Crystal; Symmetry; Case; Theory; Remark; Result; measured
PrTl₃; Pm-3m; -; PET-OMat-S (machine-learned potential); not the ground state; "G_VRH 13.85 GPa; isotropic Young's modulus in the Voigt–Reuss–Hill (VRH) scheme 37.53 GPa; elastic stiffness constant C11 52.26 GPa; elastic stiffness constant C12 38.35 GPa; elastic stiffness constant C44 21.91 GPa; Hill-averaged Poisson ratio 0.354"; -
Ba₃HfSn₂O₉; P4/mmm; -; MACE-MPA-0 (machine-learned potential); -; "G_VRH 86.96 GPa; isotropic Young's modulus in the Voigt–Reuss–Hill (VRH) scheme 216.4 GPa; Hill-averaged Poisson ratio 0.244; speed of sound (longitudinal, polycrystalline) 5.930 km s⁻¹; polycrystalline transverse sound velocity 3.449 km s⁻¹; elastic-constant Debye temperature TD 464.9 K"; -
B3 ZnO; -; -; PBE; -; "G_VRH 40.58 GPa; isotropic Young's modulus in the Voigt–Reuss–Hill (VRH) scheme 110.3 GPa; elastic stiffness constant C11 157.1 GPa; elastic stiffness constant C12 116.8 GPa; elastic stiffness constant C44 64.63 GPa"; ZnO (P63mc): shear modulus 45.5 GPa (single crystal, 298 K), Young's modulus 123 GPa
Ca₂NiMoO₆; Fm-3m; -; PET-OMat-S (machine-learned potential); -; "G_VRH 65.13 GPa; isotropic Young's modulus in the Voigt–Reuss–Hill (VRH) scheme 169.4 GPa; elastic stiffness constant C11 242.5 GPa; elastic stiffness constant C12 91.03 GPa; elastic stiffness constant C44 58.88 GPa; Hill-averaged Poisson ratio 0.300"; -
TiSiC₂; P3m1; -; PBEsol; -; "G_VRH 80.56 GPa; isotropic Young's modulus in the Voigt–Reuss–Hill (VRH) scheme 212.0 GPa; elastic stiffness constant C11 345.2 GPa; elastic stiffness constant C12 112.7 GPa; elastic stiffness constant C13 111.6 GPa"; -
cubic SrTiO₃; Pm-3m; P = 3 GPa; PBE; -; "G_VRH 114.0 GPa; isotropic Young's modulus in the Voigt–Reuss–Hill (VRH) scheme 283.2 GPa; elastic stiffness constant C11 337.9 GPa; elastic stiffness constant C12 105.6 GPa; elastic stiffness constant C44 112.6 GPa"; "SrTiO3 (Pm-3m) at ambient pressure: shear modulus 116.8 GPa, Young's modulus 285 GPa; SrTiO3 (cubic perovskite, Pm-3m) at ambient pressure: C11 316 GPa, C12 102 GPa (single crystal, 300 K, resonant ultrasound spectroscopy); SrTiO3 (cubic, Pm-3m) at ambient pressure: C44 121.5 GPa (single crystal, 298 K)"
ordered SnS₁.₂₅Se₀.₇₅; Cm; -; SevenNet-0 (machine-learned potential); -; "G_VRH 15.02 GPa; isotropic Young's modulus in the Voigt–Reuss–Hill (VRH) scheme 38.42 GPa; Hill-averaged Poisson ratio 0.279; speed of sound (longitudinal, polycrystalline) 3.240 km s⁻¹; polycrystalline transverse sound velocity 1.794 km s⁻¹; elastic-constant Debye temperature TD 201.2 K"; -
Fe₄CoNi₅; P4/mmm; -; EAM (force field); -; "G_VRH 58.10 GPa; isotropic Young's modulus in the Voigt–Reuss–Hill (VRH) scheme 154.0 GPa; elastic stiffness constant C11 267.2 GPa; elastic stiffness constant C12 44.03 GPa; elastic stiffness constant C13 129.9 GPa; elastic stiffness constant C33 180.1 GPa"; -
fcc Sn; -; -; GFN1-xTB (tight binding); -; "G_VRH 64.87 GPa; isotropic Young's modulus in the Voigt–Reuss–Hill (VRH) scheme 174.5 GPa; elastic stiffness constant C11 223.5 GPa; elastic stiffness constant C12 170.3 GPa; elastic stiffness constant C44 116.1 GPa"; "Sn (I41/amd): Young's modulus 50 GPa (293 K, annealed); Sn (tetragonal, I41/amd): shear modulus 18 GPa (298 K)"
Sn3Ge4Si5; P3m1; -; PET-OMAD-S (machine-learned potential); -; "G_VRH 31.64 GPa; isotropic Young's modulus in the Voigt–Reuss–Hill (VRH) scheme 81.38 GPa; elastic stiffness constant C11 108.0 GPa; elastic stiffness constant C12 43.54 GPa; elastic stiffness constant C13 33.98 GPa; elastic stiffness constant C33 132.0 GPa"; -
BaSe; P63/mmc; at 0.5 GPa, started as wurtzite; r2SCAN; -; "G_VRH 7.53 GPa; isotropic Young's modulus in the Voigt–Reuss–Hill (VRH) scheme 20.94 GPa; ΔH relative to the NaCl-type structure 169.1 meV per atom"; -
ZrSiTe; P4/nmm; -; MACE-MPA-0+D3(BJ) (machine-learned potential); -; "G_VRH 76.16 GPa; isotropic Young's modulus in the Voigt–Reuss–Hill (VRH) scheme 184.5 GPa; elastic stiffness constant C11 236.6 GPa; elastic stiffness constant C12 77.75 GPa; elastic stiffness constant C13 68.26 GPa; elastic stiffness constant C33 117.0 GPa"; -
Rb4TiSe4; P-43m; -; PBEsol; -; "G_VRH 7.56 GPa; isotropic Young's modulus in the Voigt–Reuss–Hill (VRH) scheme 19.47 GPa; elastic stiffness constant C11 30.56 GPa; elastic stiffness constant C12 7.67 GPa; elastic stiffness constant C44 5.69 GPa"; -
HfSSe; P3m1; -; PBE+D3(BJ); -; "G_VRH 27.43 GPa; isotropic Young's modulus in the Voigt–Reuss–Hill (VRH) scheme 66.36 GPa; elastic stiffness constant C11 132.2 GPa; elastic stiffness constant C12 25.50 GPa; elastic stiffness constant C13 8.59 GPa"; -
hexagonal WSi₂; -; -; PBEsol; -; "G_VRH 158.1 GPa; isotropic Young's modulus in the Voigt–Reuss–Hill (VRH) scheme 387.4 GPa; elastic stiffness constant C11 453.5 GPa; elastic stiffness constant C12 86.56 GPa; elastic stiffness constant C13 148.6 GPa; elastic stiffness constant C33 440.6 GPa"; WSi2 (I4/mmm): shear modulus 204 GPa, Young's modulus 468 GPa
Sr₂TiGeO₆; Fm-3m; -; PBEsol+U; -; "G_VRH 119.8 GPa; isotropic Young's modulus in the Voigt–Reuss–Hill (VRH) scheme 295.9 GPa; elastic stiffness constant C11 328.4 GPa; elastic stiffness constant C12 114.8 GPa; elastic stiffness constant C44 129.4 GPa"; -
Co2ZrTiO6; R3; -; SevenNet-l3i5 (machine-learned potential); -; "G_VRH 44.62 GPa; isotropic Young's modulus in the Voigt–Reuss–Hill (VRH) scheme 122.0 GPa; elastic stiffness constant C11 249.3 GPa; elastic stiffness constant C12 147.6 GPa; elastic stiffness constant C13 104.9 GPa; elastic stiffness constant C33 195.9 GPa"; -
ordered MgSe₀.₂₅Te₀.₇₅; Pmm2; -; r2SCAN+D3(BJ); -; "G_VRH 14.52 GPa; isotropic Young's modulus in the Voigt–Reuss–Hill (VRH) scheme 39.06 GPa; Hill-averaged Poisson ratio 0.345; speed of sound (longitudinal, polycrystalline) 4.053 km s⁻¹; polycrystalline transverse sound velocity 1.973 km s⁻¹"; -
TaSbO₅; Pmc2₁; -; PET-MAD-S 1.6 (machine-learned potential); -; "G_VRH 29.34 GPa; isotropic Young's modulus in the Voigt–Reuss–Hill (VRH) scheme 69.60 GPa"; -
wurtzite LiF; -; -; PET-OMAD-S (machine-learned potential); -; "G_VRH 20.80 GPa; isotropic Young's modulus in the Voigt–Reuss–Hill (VRH) scheme 55.31 GPa; elastic stiffness constant C11 86.01 GPa; elastic stiffness constant C12 44.37 GPa; elastic stiffness constant C13 41.13 GPa; elastic stiffness constant C33 66.48 GPa"; LiF (Fm-3m): shear modulus 45.8 GPa (300 K, sqrt(C44(C11-C12)/2) from single-crystal constants), Young's modulus 110 GPa
Cd₃Zn₃S₅Te; P3m1; -; Stillinger-Weber (force field); -; "G_VRH 38.17 GPa; isotropic Young's modulus in the Voigt–Reuss–Hill (VRH) scheme 99.15 GPa; elastic stiffness constant C11 147.1 GPa; elastic stiffness constant C12 59.81 GPa; elastic stiffness constant C13 49.73 GPa; elastic stiffness constant C33 129.7 GPa"; -
NaAuC2N2; R-3; -; SevenNet-0 (machine-learned potential); -; "G_VRH 8.27 GPa; isotropic Young's modulus in the Voigt–Reuss–Hill (VRH) scheme 22.14 GPa; elastic stiffness constant C11 24.44 GPa; elastic stiffness constant C12 11.68 GPa; elastic stiffness constant C13 22.02 GPa; elastic stiffness constant C33 90.92 GPa"; -
MoNbCo₆; P4/mmm; -; PET-OMat-S (machine-learned potential); -; "G_VRH 116.9 GPa; isotropic Young's modulus in the Voigt–Reuss–Hill (VRH) scheme 296.8 GPa; elastic stiffness constant C11 319.1 GPa; elastic stiffness constant C12 165.1 GPa; elastic stiffness constant C13 161.5 GPa; elastic stiffness constant C33 321.3 GPa"; -
AlScGa₆N₈; C2/m; -; PET-OMat-S (machine-learned potential); -; "G_VRH 131.9 GPa; isotropic Young's modulus in the Voigt–Reuss–Hill (VRH) scheme 325.7 GPa; Hill-averaged Poisson ratio 0.235; speed of sound (longitudinal, polycrystalline) 7.752 km s⁻¹; polycrystalline transverse sound velocity 4.562 km s⁻¹; elastic-constant Debye temperature TD 701.8 K"; -
Hf3CN2; P21/m; -; PET-OMAD-S (machine-learned potential); -; "G_VRH 166.5 GPa; isotropic Young's modulus in the Voigt–Reuss–Hill (VRH) scheme 409.2 GPa; Hill-averaged Poisson ratio 0.229; speed of sound (longitudinal, polycrystalline) 5.888 km s⁻¹; polycrystalline transverse sound velocity 3.491 km s⁻¹; elastic-constant Debye temperature TD 507.7 K"; -
SrCaS2; R-3m; -; MACE-MPA-0 (machine-learned potential); -; "G_VRH 35.66 GPa; isotropic Young's modulus in the Voigt–Reuss–Hill (VRH) scheme 87.71 GPa; elastic stiffness constant C11 98.42 GPa; elastic stiffness constant C12 28.72 GPa; elastic stiffness constant C13 34.37 GPa; elastic stiffness constant C33 95.00 GPa"; -
HgGeNAs; P3m1; -; PET-OMAD-S (machine-learned potential); -; "G_VRH 29.34 GPa; isotropic Young's modulus in the Voigt–Reuss–Hill (VRH) scheme 77.25 GPa; elastic stiffness constant C11 116.2 GPa; elastic stiffness constant C12 52.63 GPa; elastic stiffness constant C13 34.29 GPa; elastic stiffness constant C33 157.3 GPa"; -
ThSb2; P4/nmm; -; PET-OMat-S (machine-learned potential); -; "G_VRH 28.42 GPa; isotropic Young's modulus in the Voigt–Reuss–Hill (VRH) scheme 75.38 GPa; elastic stiffness constant C11 116.7 GPa; elastic stiffness constant C12 66.03 GPa; elastic stiffness constant C13 50.65 GPa; elastic stiffness constant C33 92.30 GPa"; -
CuAu-I ordered In₀.₅Ga₀.₅As; P-4m2; -; PET-MAD-S 1.6 (machine-learned potential); -; "G_VRH 31.95 GPa; isotropic Young's modulus in the Voigt–Reuss–Hill (VRH) scheme 81.01 GPa; elastic stiffness constant C11 105.9 GPa; elastic stiffness constant C12 22.93 GPa; elastic stiffness constant C13 44.41 GPa; elastic stiffness constant C33 88.18 GPa"; -
ordered MnAs₀.₂₅P₀.₇₅; P-6m2; -; MACE-MPA-0 (machine-learned potential); doubtful: it relaxed to a cell whose proportions differ from the given one's by over 8%; "G_VRH 53.37 GPa; isotropic Young's modulus in the Voigt–Reuss–Hill (VRH) scheme 128.0 GPa; elastic stiffness constant C11 89.58 GPa; elastic stiffness constant C12 34.61 GPa; elastic stiffness constant C13 90.95 GPa; elastic stiffness constant C33 199.1 GPa"; -
HfNb₂Mo₃N₆; P3m1; -; PET-MAD-S 1.6 (machine-learned potential); -; "G_VRH 185.0 GPa; isotropic Young's modulus in the Voigt–Reuss–Hill (VRH) scheme 459.2 GPa; elastic stiffness constant C11 457.4 GPa; elastic stiffness constant C12 170.0 GPa; elastic stiffness constant C13 205.4 GPa; elastic stiffness constant C33 617.8 GPa"; -
Pt₂PdNiSi₄; Pm; -; MACE-MPA-0 (machine-learned potential); -; "G_VRH 67.26 GPa; isotropic Young's modulus in the Voigt–Reuss–Hill (VRH) scheme 177.4 GPa"; -